Computed values

ordered MnGe$_{0.25}$Si$_{0.75}$ [Pm]
functional: r2SCAN
formation energy: -0.18 eV/atom

TaNi2Zn [Fm-3m]
functional: Meep, on r²SCAN
wire-grid extinction ratio at 365 nm: 42.2 dB
wire-grid transmittance at 365 nm: 62 %

K$_2$PtS$_2$ [Immm]
functional: r²SCAN+rVV10
density: 4.74 g/cm³
energy above competing phases: -120 meV/atom
cohesive energy: 3.94 eV/atom

MgWO$_4$ [C2/m]
functional: r²SCAN+U
electronic permittivity: 3.05
lowest optical vibration at Γ: 32 cm⁻¹
highest vibration at Γ, with the longitudinal shift: 1032 cm⁻¹
lowest polar vibration: 220 cm⁻¹
static birefringence: 0.07

Ga7AlSb4As4 [P-42m], start: r²SCAN, carriers: holes
functional: G₀W₀@r²SCAN, with spin-orbit coupling where it matters, averaged at 300 K, over all directions
mean hole mass by G0W0: 0.24 mₑ

2H-SiC [P6$_3$mc]
functional: DD-r²SCANH
excess of the least direct gap over the band gap by DD-r2SCANH: 1.92 eV

CdAlSbSe [Pmn21], (010) surface
functional: r²SCAN+rVV10
ionization energy: 4.94 eV

NiTaVO6 [C2/m]
functional: r2SCAN
largest atomic moment: 1.62 μB
magnetisation: 0.00 T
lead of parallel spins over the best other order: -8 meV per magnetic atom

Al$_3$Si$_2$ [Pmma]
functional: r2SCAN
net magnetic moment: 0.00 μB/atom

CdSrO2 [R-3m, rhombohedral], temperature: 600, bands: hse06, carriers: holes, doping: 21
functional: AMSET (r²SCAN's bands fitted to HSE06's, with spin-orbit coupling)
Seebeck coefficient with 10²¹ holes per cm³ at 600 K by AMSET: 260 μV/K
peak power factor with holes at 600 K by AMSET: 88.7 μW/(cm K²)
peak power factor with holes at 600 K by AMSET along the best axis: 94.0 μW/(cm K²)
ratio of the best axis's peak power factor with holes at 600 K by AMSET to the worst axis's at that doping: 1.2
peak figure of merit with holes at 600 K for an assumed lattice: 2.41

D03 Cu$_3$Al
functional: r2SCAN
volume: 12.1 Å³/atom

layered LiCoO2 [R-3m], temperature: 300
functional: HSE06
lattice thermal conductivity in its best direction at 300 K by the Boltzmann equation in HSE06: 33.63 W/(m K)
mean lattice thermal conductivity with one isotope of each element at 300 K by the Boltzmann equation in HSE06: 25.28 W/(m K)
share of the heat-carrying phonons' scattering that is by four-phonon collisions at 300 K by the Boltzmann equation in HSE06: 20.0 %
free path beyond which half of the heat is carried at 300 K by the Boltzmann equation in HSE06: 23.5 nm
lattice thermal conductivity along a at 300 K by the Boltzmann equation in HSE06: 33.63 W/(m K)
lattice thermal conductivity along b at 300 K by the Boltzmann equation in HSE06: 33.63 W/(m K)
experiment: thermal conductivity = 4 W/(m K) (polycrystal, 280 K, steady-state)